formula	space group	case	functional	remark	result	observed
LaYAl2O6	I-42m	-1.5% biaxial strain in the (001) plane	HSE06@PBE	-	calculated smallest direct gap 5.285 eV	-
NaMnAs	P4/nmm	+2.4% biaxial strain in the (110) plane	HSE06	-	calculated smallest direct gap 1.741 eV; largest spin moment on one atom 4.123 μB	unstrained NaMnAs (PbFCl type, P4/nmm): ordered moment = 4.01 μB (for Mn, extrapolated to 0 K)
ZnCdSe2	P63mc, hexagonal	-	HSE06	-	calculated smallest direct gap 1.420 eV	ZnCdSe2 (alloy, F-43m): band gap = 2.1 eV (experimental value quoted from Adachi's 2009 compilation)
SnPbSSe	Amm2, orthorhombic	uniaxially strained by -3% along [100], zero transverse strain	HSE06@PBE	-	calculated smallest direct gap 1.015 eV	-
B20 ruthenium monosilicide	-	-	r²SCAN	-	calculated smallest direct gap 0.403 eV	band gap = 0.26 eV (electrical transport)
InI	Cmcm	-0.8% uniaxial strain along [010]	HSE06@PBE	-	calculated smallest direct gap 1.740 eV	-
tetragonal BaTiO3	P4mm	+5.4% shear strain between [110] and [001]	PBE0	doubtful: the cells may differ in a second way, such as a distortion that only some of them made, so their differences needn't come from the stated change	calculated smallest direct gap 4.722 eV	unstrained BaTiO3 (tetragonal, P4mm): smallest direct gap = 3.05 eV (single crystal, 298 K, from k^2 extrapolation, optical absorption edge)
3R-MoTe2	R3m	-	HSE06@PBE	-	calculated smallest direct gap 1.591 eV	MoTe2 (P63/mmc): smallest direct gap = 1.06 eV (spectroscopic ellipsometry)
ZnCa2As2	I4/mmm, tetragonal	-	HSE06@PBE	-	calculated smallest direct gap 1.537 eV	-
Tl3AsSe3	R3m	+1.5% shear strain between [1-100] and [11-20]	PBE0@PBE	-	calculated smallest direct gap 1.595 eV	unstrained Tl3AsSe3 (R3m): band gap = 1.3 eV
Y2TaAsO8	Cm	-3% biaxial strain in the (100) plane, other dimensions held	HSE06	-	calculated smallest direct gap 5.231 eV	-
InGa3S4	P3m1	-	HSE06@PBE	-	calculated smallest direct gap 2.074 eV	-
KSbSe2	P2/c, monoclinic	+4.5% uniaxial deformation along [001]	HSE06@PBE	-	calculated smallest direct gap 1.897 eV	-
TiZrSeS3O2	-	two-dimensional structure	RPBE	-	calculated smallest direct gap 0.726 eV	-
RbTlO2	R-3m	-	GGA-PBE	-	calculated smallest direct gap 1.150 eV	-
GeSi3O8	C2/m, monoclinic	-1% uniaxial deformation along [001]	HSE06	-	calculated smallest direct gap 5.860 eV	-
Nb2TaNa3O9	P-3m1, trigonal	pressurized to 5 GPa	HSE06@PBE	-	calculated smallest direct gap 3.926 eV	-
BiSbSe2Te	-	two-dimensional structure, strained +0.75% along both in-plane axes	HSE06@PBE	-	calculated smallest direct gap 1.768 eV	-
4H-zinc sulphide	P63mc, hexagonal	+1.6% (10-10) biaxial strain, out-of-plane dimension fixed	LDA	-	calculated smallest direct gap 2.181 eV	unstrained ZnS (4H, P63mc): band gap = 3.85 eV
Al3B5N8	Pmm2	at 2 GPa	HSE06@PBE	-	calculated smallest direct gap 4.936 eV	-
TiZrPbCaO6	Pmm2, orthorhombic	-	HSE03	-	calculated smallest direct gap 4.391 eV	-
Al3AsSb2	Imm2, orthorhombic	-	GGA-PBEsol	-	calculated smallest direct gap 1.054 eV	-
Ge3Si3N8	P-6, hexagonal	uniaxially strained by +1% along [0001], zero transverse strain	HSE06@PBE	-	calculated smallest direct gap 4.659 eV	-
platinum diselenide	-	two-dimensional structure, strained -0.75% along both in-plane axes	GGA-PBEsol	-	calculated smallest direct gap 1.568 eV	-